First-principles data

tetragonal Ba2GeO6Pb (space group P4/mmm, no. 123) by MACE-MPA-0 (machine-learned potential) -> arithmetic mean of the Voigt and Reuss shear moduli 69.64 GPa, VRH-averaged elastic modulus E 174.7 GPa, elastic stiffness c11 227.1 GPa, elastic stiffness c12 64.48 GPa, elastic stiffness c13 72.15 GPa, elastic stiffness c33 197.3 GPa
orthorhombic Si4TaTi2V (space group Pmm2, no. 25) by GGA-PBE -> distance from Ti to its farthest first-shell neighbor 2.924 Å
trigonal ReS2Se2Ta (space group P3m1, no. 156) by DFT-LDA -> volume 18.4 A^3/atom
cubic BrCl3Na4 (space group Pm-3m, no. 221) by r²SCAN+D3(BJ) -> volume 22.5 A^3/atom
orthorhombic CdMgO3Zn (space group Imm2, no. 44), uniaxially strained by +3% along [100] by GW (G₀W₀@PBE) -> calculated E_g 1.74 eV
NbZrSi2O8 (space group I-4m2), -3% biaxial strain in the (110) plane by GGA-PBEsol -> average in-plane stress (tensile positive) -9.553 GPa
PdNiSi2 (space group Pmn21) by LAK -> DOS at the Fermi level 0.282 states/eV per atom
trigonal GeSi3 (space group P3m1, no. 156), +3% equibiaxial strain in (0001) by GGA-PBE -> length of lattice vector a 4.020 Å, length of lattice vector c 6.395 Å, ρ 2.911 g/cc, nearest-neighbor distance averaged over all atoms 2.417 Å, minimum first-shell distance around Ge 2.453 Å, distance from Ge to its farthest first-shell neighbor 2.458 Å
tetragonal Br2Fe2O5Sr3 (space group I4/mmm, no. 139) by PBE+D2 -> mean density of states in a window of roughly ±0.4 eV centred on E_F 0.313 states/eV per atom, spin polarization near the Fermi level -26.09 %, largest local spin magnetic moment μ_spin 3.088 μ_B [expt.: ordered moment = 4.08 μB (for Fe, 4 K, neutron powder diffraction)]
10H-SiC (space group P3m1), +1% uniaxial strain along [1-100] by GGA-PBE -> volume 10.6 A^3/atom [expt.: unstrained SiC (P3m1): volume = 10.34 Å³/atom (diffraction)]
orthorhombic Cu5NiO4 (space group Pmn2_1, no. 31) by PBE+U -> magnetic moment 0.30 μB per atom
tetragonal CoNiSi4 (space group P4/mmm, no. 123) by GGA-PBE -> volume 13.1 A^3/atom
tetragonal Al10Ni3Rh2 (space group P4/mmm, no. 123), +4.5% equibiaxial strain in (001) by GGA-PBEsol -> strain perpendicular to the (001) plane -1.815 %
tetragonal C2HfTa (space group P4/mmm, no. 123), with the lattice vectors of TaNbC2 by GGA-PBEsol (remark: without LO-TO splitting) -> highest phonon wavenumber at q = 0 (without LO–TO splitting) 674 cm^-1
tetragonal Al2Ga3InN6 (space group P-4m2, no. 115), -2.25% equibiaxial strain in (110) by r²SCAN+D3(BJ)-ATM -> volume 11.3 A^3/atom
rhombohedral AlInO6Sc2 (space group R3, no. 146), R3 ordering, 100% unlike pairs by DFT-LDA -> length of lattice vector a 5.193 Å, length of lattice vector c 13.85 Å, ρ 5.047 g/cc, nearest-neighbor distance averaged over all atoms 1.963 Å